Computed values

formula; space group; case; experimental value; method; remark; εs
ZrSSe; P3m1, no. 156; -; -; PBE+D3(BJ); doubtful; 45.0
3C-aluminium nitride; -; -; AlN (F-43m): static permittivity 8.07 (film, from the ellipsometric dielectric function); PBE+D3; -; 8.3
smithsonite (zinc(II) carbonate); R-3c, no. 167; -; static permittivity 9.5 (smithsonite); r2SCAN; -; 9.7
HfO₂ (hafnium(IV) oxide); P3₂21, no. 154; -; HfO2 (phase not stated): static permittivity 25 (gate dielectric); PBEsol; -; 4.4
HfZrO4; P-4m2; -3% biaxial strain in the (001) plane; Hf0.5Zr0.5O2 (orthorhombic Pca2_1 (ferroelectric), Pca21): static permittivity 32 (film, 10 nm, 300 K, capacitance-electric field measurement); PBEsol; -; 32.5
ScAlN₂; R3m, no. 160; +0.75% biaxial strain in the (10-10) plane; -; PBEsol; -; 11.3
AlF₃ (aluminium trifluoride); Pm-3m, no. 221; +3% uniaxial strain along [001], other dimensions held; unstrained AlF3 (R-3c): static permittivity 6; PBEsol; -; 5.1
KAlMo2O8; P-3m1; at 1.5 GPa; -; PBEsol; -; 6.7
InGaAl2N4; P-42m; -; -; PBEsol; -; 10.1
LaAgO₂; R-3m, no. 166; at 2.5 GPa; -; PBEsol; -; 11.2
SiO₂ (silicon(IV) oxide); Ama2, no. 40; -; SiO2 (amorphous, fused quartz): static permittivity 3.9 (at 1 MHz); PBEsol; -; 3.9
Hf3ZrO8; P-42m; -1% uniaxial strain along [001]; -; r2SCAN; -; 79.1